Computed values

Calculations on CoRuP2 (P21/m) with vdW-DF2 (remark: doubtful: it includes the strain energy of another functional's geometry) yield a ΔH_f of -0.24 eV atom⁻¹.
Calculations on stannite Cu2ZnSiTe4 (under uniaxial strain of +1.5% in the [110] direction) with optB88-vdW yield a calculated E_g of 0.21 eV. Measurements on unstrained Cu2ZnSiTe4 (tetragonal, I-42m) find a band gap of 1.47 eV.
With r2SCAN+D3(BJ), we obtain for C9H7As3 (P-1, no. 2) (remark: without LO-TO splitting) a highest-frequency Γ mode without LO–TO splitting of 3202 cm-1.
With r2SCAN+rVV10, we obtain for MnRuBr6 (C2/m, no. 12) a magnetic moment of 0.85 Bohr magnetons per atom.
Calculations on C18H10Te2 (P2_1/c, no. 14) with HSE06+D3(BJ) yield a calculated E_g of 2.66 eV.
With PBEsol, we obtain for Sr3Cr2O8 (R-3m) (+0.75% uniaxial strain along [0001]) (remark: doubtful: differences from other cells or methods may come from unequal k-meshes, smearings or other settings) a largest on-site spin moment of 0.720 μB.
Calculations on CaMg2Hg3O6 (C2/m, no. 12) with PBEsol+SOC yield a calculated direct band gap of 2.286 eV.
With AM05, we obtain for hcp cobalt (P6_3/mmc, no. 194) (magnetic ordering: 90° spiral) a magnetic moment of 0.00 Bohr magnetons per atom. Measurements on Co (P63/mmc) find a saturation moment per atom of 1.71 μB.
Calculations on Ti5Al (Cmmm, no. 65) (-0.8% isotropic strain within the (001) plane) with EAM (force field) yield an atomic volume of 17.2 A^3/atom.
With rVV10, we obtain for Zr2I5F (Amm2, no. 38) (remark: without LO-TO splitting) a highest-frequency Γ mode without LO–TO splitting of 419 cm-1.
With PBEsol, we obtain for gamma-manganese(II) sulfide (P6_3mc, no. 186) (at p = 1.5 GPa) (remark: not the ground state) a volume change of -3.220 %.
With MS-B86bl, we obtain for Sn3Cu2AgS8 (R-3m) (remark: doubtful: it includes the strain energy of another functional's geometry) a ΔH_f of -0.21 eV atom⁻¹.